DFT results

GaInY₄N₂ [P6̄m2]
functional: DFT-LDA
volume: 19.4 Å³/atom

BiSbO4 [Cmmm]
functional: DFT (PBEsol)
volume: 14.3 Å³/atom
lab value: BiSbO4 (C2/c): volume 12.86 Å³/atom (293 K, diffraction)

Cu₅Ge [R32]
functional: r2SCAN meta-GGA
volume: 12.0 Å³/atom

Ge₃S₅Te [P3m1]
functional: rev-vdW-DF2
volume: 20.9 Å³/atom

C₁₄H₁₄N₄O₄ [P1̄], under biaxial strain of +3% in the (100) plane
functional: PET-OMAD-S+D3(BJ) (machine-learned potential)
volume: 9.1 Å³/atom
lab value: unstrained C14H14N4O4 (P-1): volume 9.93 Å³/atom (298 K, diffraction)

In₂CuAu [P6̄m2]
functional: HISS
volume: 19.4 Å³/atom

Rh₅Lu₂B₄ [Fmmm]
functional: HSEsol+SOC
volume: 12.8 Å³/atom

MgMnRu4Ga2 [P4/mmm], at 5 GPa
functional: r2SCAN+rVV10
remark: doubtful
volume: 13.3 Å³/atom

RuN₃O₃Br [P6₃mc]
functional: HSE06+D3
volume: 19.2 Å³/atom

Pd₂Rh₂Co [I4/mmm]
functional: DFT (PBEsol)
volume: 13.3 Å³/atom

AgYSe₂ [C2/m], under biaxial strain of +1.5% in the (100) plane
functional: DFT (PBEsol)
volume: 25.2 Å³/atom

Al₃In₄As₄Sb₃ [R3m]
functional: DFT (PBEsol)
volume: 28.6 Å³/atom

RuB [P-6m2], at 4.5 GPa
functional: r2SCAN meta-GGA
volume: 9.9 Å³/atom

PtIrCo₄Ti₂ [P4/mmm]
functional: MACE-MPA-0 (machine-learned potential)
volume: 12.9 Å³/atom

K2SiAsP [Ima2], -0.8% uniaxial strain along [001]
functional: r2SCAN meta-GGA
volume: 28.3 Å³/atom

CH₄N₂Te [Pnma]
functional: rVV10
volume: 13.7 Å³/atom

Al₃S₄ [P4̄3m]
functional: DFT (PBEsol)
volume: 19.7 Å³/atom

AlB2 [P6/mmm], +1% uniaxial strain along [1-100]
functional: PET-OMat-S (machine-learned potential)
volume: 8.6 Å³/atom

B19 Mg₀.₅Cd₀.₅
functional: r2SCAN meta-GGA
volume: 20.8 Å³/atom
lab value: volume 21.31 Å³/atom (diffraction)

Co₃MoSi₅ [P3m1]
functional: r2SCAN meta-GGA
volume: 13.1 Å³/atom

AlIn₃As₂Sb₂ [P4̄m2]
functional: DFT-LDA
volume: 29.0 Å³/atom

TiSHBr [R3m]
functional: rVV10
volume: 16.1 Å³/atom

CdAg₂GeSe₃Te [Cm], -0.5% uniaxial deformation along [100]
functional: DFT (PBEsol)
volume: 26.9 Å³/atom

In₅N₄P [R3m]
functional: r2SCAN meta-GGA
volume: 17.4 Å³/atom

dihafnium sulfide [P6₃/mmc], -2.4% uniaxial deformation along [11̄00]
functional: MACE-MPA-0 (machine-learned potential)
volume: 19.4 Å³/atom

C₂H₂Cl₄ [P2₁/c], at 1 gigapascals
functional: r2SCAN+D3(BJ)
volume: 16.5 Å³/atom

AuSrO₂ [Cmmm]
functional: SevenNet-0 (machine-learned potential)
volume: 16.3 Å³/atom

cubic perovskite barium zirconate, under biaxial strain of -1% in the (110) plane
functional: r2SCAN meta-GGA
volume: 14.7 Å³/atom
lab value: unstrained BaZrO3 (Pm-3m): volume 14.73 Å³/atom (diffraction)

TlBa₂SbO₆ [R3̄]
functional: AM05
volume: 14.9 Å³/atom

WTl₆O₁₂ [R3̄]
functional: HSE06 hybrid DFT
volume: 13.5 Å³/atom

palladium metaarsenate [P3̄1m], under biaxial strain of +0.5% in the (101̄0) plane
functional: DFT (PBEsol)
volume: 10.7 Å³/atom

TaHfYO₆ [P3̄1c]
functional: rSCAN
volume: 13.1 Å³/atom